- Sn3S2Se (C2/m), C2/m order: r²SCAN computed E_g 0.00 eV
- MgMn6Sn6 (P6/mmm), spins alternating (0001) planes: PBEsol computed E_g 0.00 eV
- SnGeO4 (I41md): PBE0 computed E_g 3.60 eV
- ScGaO3 (I4/mcm, tetragonal): PBE computed E_g 2.57 eV
- MgHgF3 (Pm-3m): WC computed E_g 0.00 eV
- BaTlSiH (P3m1): GW (G0W0@PBE) computed E_g 0.29 eV
- GaAl2N3 (C222, orthorhombic), pressure: 7.5 GPa: HSE06@PBE computed E_g 4.65 eV; vs expt.: GaAl2N3 (alloy, P63mc): band gap 4.87 eV (film, optical transmittance and reflectance)
- ordered Ge0.625Si0.375 (P3m1, trigonal), ε_[11-20] = +1%, uniaxial: PW91 computed E_g 0.19 eV